Computed values

We ran r2SCAN+rVV10 on Cd₂STe (No. 8) and found that its computed smallest direct gap is 0.807 eV.
We ran PET-OMat-S (machine-learned potential) on TaSn2Se6 (P-3m1) (remark: doubtful: it includes the strain energy of another functional's geometry) and found that its formation energy is -0.4 eV per atom.
When InGa2AlO6 (Cm) (-3% uniaxial strain along [100], other dimensions held) is calculated with PBE, the mean distance to the nearest neighbour is 1.886 Å, the shortest distance from Al to its first shell of neighbours is 1.883 Å and the longest distance from Al to its first shell of neighbours is 2.075 Å.
We ran PBEsol on In2NbSbO8 (Cm) and found that its bulk modulus is 153 GPa.
We ran PBEsol on B1 lutetium monosulfide (-3% biaxial strain in the (110) plane) and found that its volume is 18 Å³ per atom. When unstrained LuS (Fm-3m) is measured, the volume is 19.12 Å³/atom (diffraction).
When CdHgTe₂ (cadmium mercury telluride) (No. 156) (+0.5% biaxial strain in the (0001) plane) is calculated with Stillinger-Weber (force field), the lowest optical phonon at the zone centre (negative if imaginary) is 45.28 cm⁻¹.
When ZnSO₄ (zinc sulphate) (No. 216) is calculated with PBE (remark: doubtful), the hole mass (harmonic mean over directions) is 5.634 m_e.
When CaCu₃V₄O₁₂ (calcium copper vanadium oxide) (No. 12) is calculated with PBE+U, the formation energy is -2.1 eV per atom.
We ran PBEsol on a two-dimensional structure of WMoO₆ (tungsten molybdenum oxide) (+2.4% biaxial strain in its plane) (remark: doubtful) and found that its ionization energy is 8.3 eV.
When MgMnTe2 (P3m1) is calculated with PET-OMat-S (machine-learned potential), the bulk modulus is 36 GPa.
When BrF₆Li (No. 148) is calculated with vdW-DF-C09 (remark: doubtful: it relaxed to a cell whose proportions differ from the given one's by over 8%), the elastic constant C44 is 7.59 GPa.
When LiSiH3O3 (Pna21) is calculated with PBE+D3(BJ), the hole mass (harmonic mean over directions) is 2.900 m_e.